Calculated properties

monoclinic MgCu2TiO4 (#12), (100) plane strained biaxially by +2% by PET-MAD-S 1.6 (machine-learned potential) → V/N 11.7 Å^3/atom
orthorhombic TiMoSi2 (#25) by PET-OMat-S (machine-learned potential) → V/N 14.6 Å^3/atom
tetragonal Ta2Cu (#123) by GGA-PBE → V/N 18.1 Å^3/atom
cassiterite (tin dioxide) by DFT-LDA → V/N 12.0 Å^3/atom; vs experimental value: volume 11.92 Å³/atom (diffraction)
orthorhombic ordered GaP0.25Sb0.75 (#25) by r²SCAN → V/N 26.5 Å^3/atom
cubic ordered Mn3In0.5Ga0.5C (#225), spin-unpolarized by GGA-PBEsol → V/N 10.9 Å^3/atom
hexagonal potassium telluride (K2Te) (#194) by MACE-MPA-0 (machine-learned potential) → V/N 38.1 Å^3/atom; vs experimental value: K2Te (Fm-3m): volume 46.50 Å³/atom (diffraction)
InGaSe2 (R3m) by PBEsol+D3(BJ) → V/N 25.1 Å^3/atom
hexagonal BaZnCO3F2 (#176), (10-10) plane strained biaxially by +3% by PET-OMat-S (machine-learned potential) → V/N 13.8 Å^3/atom; vs experimental value: unstrained BaZnCO3F2 (P63/m): volume 12.56 Å³/atom (diffraction)
RuNbP2 (P3m1), at 6 GPa by GGA-PBE → V/N 17.1 Å^3/atom
orthorhombic ordered Ga0.5Al0.5Sb0.25As0.75 (#38), +0.75% uniaxial strain parallel to [010] by GFN1-xTB (tight binding) → V/N 24.0 Å^3/atom
tetragonal Ti2AgCu (#99), (001) plane strained biaxially by +1.5% by EAM (force field) (remark: doubtful: it relaxed to a cell whose proportions differ from the given one's by over 8%) → V/N 16.5 Å^3/atom